HSE06 on r2SCAN+rVV10 geometries predicts that polar orthorhombic Hf$_{0.5}$Zr$_{0.5}$O$_{2}$ (space group 29) with a cation-site Ce fraction of 6.25% ((111) film, ε$_{xx}$ = ε$_{yy}$ = -3%, single SQS cell (Hf$_{15}$Zr$_{15}$Ce$_{2}$O$_{64}$)) (remark: not checked against measurements) has a calculated energy band gap (counting any defect levels) of 4.14 eV.
DFT (PBEsol) gives rock-salt-structured MgO with Mg-site Be substitution (1 in 16 f.u.) (Cm-symmetry film with -1% equibiaxial strain in the (001) plane) (remark: not checked against measurements) a calculated energy band gap of 4.65 eV.
DFT-LDA predicts that layered hexagonal phase of AlN containing zinc at 4.17% and silicon at 4.17% of the cation sites, constrained to stay flat (unstressed, disorder represented by a single Al$_{44}$Zn$_{2}$Si$_{2}$N$_{48}$ quasirandom cell) (remark: the same calculation in HSE06 missed its lab check) has a calculated energy band gap (counting any defect levels) of 3.35 eV.
DFT (PBEsol) predicts that a rutile cell of 8 TiO$_{2}$ formula units with substitution of 2 La for Ti and 2 Cl for O (minimum-energy configuration among those examined, symmetry P1, at zero applied stress) (remark: not checked against measurements; the rutile cell is probably only metastable; the rutile cell is partly reconstructed) has a calculated energy band gap of 2.67 eV.
HSE06 hybrid DFT gives wurtzite ZnO with Ga on 8.33% of the cation sites and compensating vacancies on 4.17% of the cation sites (stress-free, one quasi-random Zn42Ga4O48 cell) (remark: this method missed its lab check) a calculated energy band gap (counting any defect levels) of 2.26 eV.
HSE06 on r2SCAN+rVV10 geometries predicts that HfO$_{2}$ in the tetragonal P42/nmc structure with Gd replacing 6.25% of the cations, charge-balanced by vacancies on 1.56% of the O sites (on a (001) polar-phase template at -2% epitaxial strain, in its own energetically favored orientation, one Hf$_{30}$Gd$_{2}$O$_{63}$ quasirandom configuration) (remark: not checked against measurements; 4f levels left out) has a calculated energy band gap (counting any defect levels) of 5.98 eV.
HSE06 on r2SCAN+rVV10 geometries gives ZrO$_{2}$, tetragonal, S.G. P42/nmc, 6.25% of cation sites occupied by Si (on a (111) polar-phase template at +3% epitaxial strain, in its own energetically favored orientation, one Zr$_{30}$Si$_{2}$O$_{64}$ quasirandom configuration) (remark: not checked against measurements; the tetragonal cell is distorted, and is tetragonal only on average) a calculated energy band gap (counting any defect levels) of 5.58 eV.
HSE06 on r2SCAN+rVV10 geometries gives oxygen-deficient antipolar Pbca ZrO$_{2}$ with cation fractions of 12.5% La and 6.25% Ce compensated by vacancies at 3.12% of the oxygen positions (unstressed, disorder represented by a single Zr$_{26}$La$_{4}$Ce$_{2}$O$_{62}$ quasirandom cell) (remark: not checked against measurements; the antipolar phase is strongly distorted) a calculated energy band gap (counting any defect levels) of 3.56 eV.
As measured, LaAlO3 (R-3c) has a band gap of 5.6 eV (single crystal, optical measurement). DD-PBE0 on r2SCAN+rVV10 geometries predicts that LaAlO3 [Imma] (remark: its symmetry isn't settled) has a calculated energy band gap of 5.53 eV.
HSE06 on r2SCAN+rVV10 geometries gives a perovskite CaTiO$_{3}$ supercell of 8 formula units with 1 Ti replaced by Ga and 1 H added interstitially (minimum-energy configuration among those examined, symmetry P1, at zero applied stress) (remark: not checked against measurements) a calculated energy band gap of 3.98 eV.
rev-vdW-DF2 gives single-layer WSe$_{2}$ on CaC sites between a lower MoSe$_{2}$ layer on AbA sites and an upper MoSe$_{2}$ layer on AcA sites (stacking order: bottom → top, anions: uppercase, in-plane lattices: strained to match) (remark: not checked against measurements) a calculated energy band gap of 1.04 eV.
HSE06 hybrid DFT predicts that tetragonal P42/nmc Hf$_{0.5}$Zr$_{0.5}$O$_{2}$ with La substituting 3.12% of the cation sites and F substituting 1.56% of the anion sites (unstressed, disorder represented by a single Zr$_{16}$Hf$_{15}$LaO$_{63}$F quasirandom cell) (remark: not checked against measurements; the tetragonal cell is distorted, and is tetragonal only on average) has a calculated energy band gap (counting any defect levels) of 5.96 eV.
HSE06 on r2SCAN+rVV10 geometries predicts that polar orthorhombic Hf$_{0.5}$Zr$_{0.5}$O$_{2}$ (space group 29) with a cation-site Ge fraction of 6.25% (on a (111) polar-phase template at +2% epitaxial strain, in its own energetically favored orientation, one Hf$_{15}$Zr$_{15}$Ge$_{2}$O$_{64}$ quasirandom configuration) (remark: not checked against measurements) has a calculated energy band gap (counting any defect levels) of 5.59 eV.
HSE06 on r2SCAN+rVV10 geometries gives Si-doped layered hexagonal Al$_{0.67}$Sc$_{0.33}$N with charge-compensating cation vacancies (Si on 18.8%, vacancies on 6.25% of cation sites), layers held flat (unstressed, disorder represented by a single Al$_{20}$Sc$_{16}$Si$_{9}$N$_{48}$ quasirandom cell) (remark: this method missed its lab check) a calculated energy band gap (counting any defect levels) of 2.54 eV.
HSE06 hybrid DFT predicts that ZrO$_{2}$:Lu,Nb (12.5 and 12.5 cat%, respectively) in the monoclinic P21/c phase (unstressed, disorder represented by a single Zr$_{24}$Lu$_{4}$Nb$_{4}$O$_{64}$ quasirandom cell) (remark: not checked against measurements) has a calculated energy band gap (counting any defect levels) of 4.47 eV.
DFT (PBEsol) predicts that tetragonal (P42/nmc) HfO2 with Gd on 6.25% of the cation sites and Nb on 6.25% of the cation sites (stress-free, one quasi-random Hf28Gd2Nb2O64 cell) (remark: not checked against measurements; the tetragonal cell is distorted, and is tetragonal only on average; 4f levels left out) has a calculated energy band gap (counting any defect levels) of 3.40 eV.